Computed values

Measurements on SiO2 (P42/mnm) find an optical gap of 8.75 eV (single crystal, 290 K, optical absorption threshold). Within G₀W₀@r2SCAN, coesite (SiO2) is found to have a least direct gap by G0W0 from r2SCAN of 9.75 eV and an excess of the least direct gap over the band gap by G0W0 from r2SCAN of 0.21 eV. Within G₀W₀@r2SCAN, SrSiB2O6 (space group No. 1) is found to have a least direct gap by G0W0 from r2SCAN of 8.88 eV and an excess of the least direct gap over the band gap by G0W0 from r2SCAN of 0.13 eV. In experiments on ZnSiP2 (I-42d), the smallest direct gap is 2.98 eV (chalcopyrite, A transition, pseudodirect material). chalcopyrite ZnSiP2 (space group I-42d) was studied in G₀W₀@r2SCAN, where its least direct gap by G0W0 from r2SCAN equals 2.12 eV and its excess of the least direct gap over the band gap by G0W0 from r2SCAN equals 0.00 eV. Sr2NH (space group R-3m) was studied in G₀W₀@r2SCAN, where its least direct gap by G0W0 from r2SCAN equals 2.98 eV and its excess of the least direct gap over the band gap by G0W0 from r2SCAN equals 0.00 eV. Within G₀W₀@r2SCAN, BaHf(BO3)2 (space group No. 167) (start: r²SCAN) is found to have a least direct gap by G0W0 from r2SCAN of 7.64 eV and an excess of the least direct gap over the band gap by G0W0 from r2SCAN of 0.00 eV. AgInP2Se6 (space group P-31c) (start: r²SCAN) was studied in G₀W₀@r2SCAN, where its least direct gap by G0W0 from r2SCAN equals 1.67 eV and its excess of the least direct gap over the band gap by G0W0 from r2SCAN equals 0.11 eV. Within G₀W₀@r2SCAN, Ir2Se2BrCl (space group No. 10) (start: r²SCAN) is found to have a least direct gap by G0W0 from r2SCAN of 2.14 eV and an excess of the least direct gap over the band gap by G0W0 from r2SCAN of 0.22 eV. Within G₀W₀@r2SCAN, MgIn2Se4 (space group No. 11) (start: r²SCAN) is found to have a least direct gap by G0W0 from r2SCAN of 2.24 eV and an excess of the least direct gap over the band gap by G0W0 from r2SCAN of 0.02 eV. Within G₀W₀@r2SCAN, KHSO4 (space group P1) (start: r²SCAN) is found to have a least direct gap by G0W0 from r2SCAN of 9.77 eV and an excess of the least direct gap over the band gap by G0W0 from r2SCAN of 0.18 eV. KH4BO4 (space group No. 82) (start: r²SCAN) was studied in G₀W₀@r2SCAN, where its least direct gap by G0W0 from r2SCAN equals 9.04 eV and its excess of the least direct gap over the band gap by G0W0 from r2SCAN equals 0.00 eV. Within G₀W₀@r2SCAN, GaOF (space group No. 59) is found to have a least direct gap by G0W0 from r2SCAN of 6.17 eV and an excess of the least direct gap over the band gap by G0W0 from r2SCAN of 0.00 eV. Within G₀W₀@r2SCAN, Ca2FeH6 (space group No. 225) (start: r²SCAN) is found to have a least direct gap by G0W0 from r2SCAN of 3.05 eV and an excess of the least direct gap over the band gap by G0W0 from r2SCAN of 0.00 eV. RbAuCl2 (space group No. 140) (start: r²SCAN) was studied in G₀W₀@r2SCAN, where its least direct gap by G0W0 from r2SCAN equals 5.84 eV and its excess of the least direct gap over the band gap by G0W0 from r2SCAN equals 0.76 eV. behierite (TaBO4) was studied in G₀W₀@r2SCAN, where its least direct gap by G0W0 from r2SCAN equals 5.66 eV and its excess of the least direct gap over the band gap by G0W0 from r2SCAN equals 0.04 eV. MgF2·3H2O (space group C2/m) was studied in G₀W₀@r2SCAN, where its least direct gap by G0W0 from r2SCAN equals 10.34 eV and its excess of the least direct gap over the band gap by G0W0 from r2SCAN equals 0.14 eV. Within G₀W₀@r2SCAN, hexagonal Li3P (space group No. 194) is found to have a least direct gap by G0W0 from r2SCAN of 3.26 eV and an excess of the least direct gap over the band gap by G0W0 from r2SCAN of 1.47 eV. Within G₀W₀@r2SCAN, Er2MgSe4 (space group No. 227) (remark: 4f levels left out) is found to have a least direct gap by G0W0 from r2SCAN of 3.06 eV and an excess of the least direct gap over the band gap by G0W0 from r2SCAN of 0.00 eV. K2ZrO3 (space group C2/m) (start: r²SCAN) was studied in G₀W₀@r2SCAN, where its least direct gap by G0W0 from r2SCAN equals 6.49 eV and its excess of the least direct gap over the band gap by G0W0 from r2SCAN equals 0.00 eV. Within G₀W₀@r2SCAN, AlSCl (space group Pca21) (start: r²SCAN) is found to have a least direct gap by G0W0 from r2SCAN of 7.04 eV and an excess of the least direct gap over the band gap by G0W0 from r2SCAN of 0.06 eV. In experiments on ZnIn2S4 (hexagonal, P63mc), the band gap is 2.4 eV (powder, UV-vis diffuse reflectance). cubic ZnIn2S4 (space group Fd-3m) was studied in G₀W₀@r2SCAN, where its least direct gap by G0W0 from r2SCAN equals 2.80 eV and its excess of the least direct gap over the band gap by G0W0 from r2SCAN equals 0.14 eV. Within G₀W₀@r2SCAN, Ba3P14 (space group P-1) (start: r²SCAN) is found to have a least direct gap by G0W0 from r2SCAN of 3.04 eV and an excess of the least direct gap over the band gap by G0W0 from r2SCAN of 0.11 eV. Li3Nd2LuSe2S4 (space group P-3m1) (start: r²SCAN) was studied in G₀W₀@r2SCAN (remark: 4f levels left out), where its least direct gap by G0W0 from r2SCAN equals 3.94 eV and its excess of the least direct gap over the band gap by G0W0 from r2SCAN equals 0.97 eV. Within G₀W₀@r2SCAN, BaMg(SO4)2 (space group P-3) is found to have a least direct gap by G0W0 from r2SCAN of 9.93 eV and an excess of the least direct gap over the band gap by G0W0 from r2SCAN of 0.26 eV. Within G₀W₀@r2SCAN, Mg5O4F2 (space group No. 164) (start: r²SCAN) is found to have a least direct gap by G0W0 from r2SCAN of 8.30 eV and an excess of the least direct gap over the band gap by G0W0 from r2SCAN of 0.00 eV. Within G₀W₀@r2SCAN, Si3O5(OH)2 (space group No. 5) (start: r²SCAN) is found to have a least direct gap by G0W0 from r2SCAN of 9.78 eV and an excess of the least direct gap over the band gap by G0W0 from r2SCAN of 0.04 eV. Measurements on Hg2GeTe4 (I-4) find a band gap of 0.4 eV (polycrystal, Goldsmid-Sharp estimate from the measured Seebeck maximum). Within G₀W₀@r2SCAN, Hg2GeTe4 (space group No. 82) (start: r²SCAN) is found to have a least direct gap by G0W0 from r2SCAN of 0.84 eV and an excess of the least direct gap over the band gap by G0W0 from r2SCAN of 0.00 eV. Within G₀W₀@r2SCAN, K2NiF6 (space group No. 225) is found to have a least direct gap by G0W0 from r2SCAN of 5.78 eV and an excess of the least direct gap over the band gap by G0W0 from r2SCAN of 0.02 eV. Within G₀W₀@r2SCAN, CrVO4-type AlPO4 is found to have a least direct gap by G0W0 from r2SCAN of 9.13 eV and an excess of the least direct gap over the band gap by G0W0 from r2SCAN of 0.10 eV. Within G₀W₀@r2SCAN, BaSr5O6 (space group No. 65) (start: r²SCAN) is found to have a least direct gap by G0W0 from r2SCAN of 4.66 eV and an excess of the least direct gap over the band gap by G0W0 from r2SCAN of 0.00 eV. Within G₀W₀@r2SCAN, Be2B2O5 (space group No. 4) (start: r²SCAN) is found to have a least direct gap by G0W0 from r2SCAN of 12.01 eV and an excess of the least direct gap over the band gap by G0W0 from r2SCAN of 0.42 eV. Within G₀W₀@r2SCAN, dolomite-type BaTi(BO3)2 (start: r²SCAN) is found to have a least direct gap by G0W0 from r2SCAN of 4.97 eV and an excess of the least direct gap over the band gap by G0W0 from r2SCAN of 0.00 eV. hexagonal KLiSO4 was studied in G₀W₀@r2SCAN, where its least direct gap by G0W0 from r2SCAN equals 9.24 eV and its excess of the least direct gap over the band gap by G0W0 from r2SCAN equals 0.10 eV.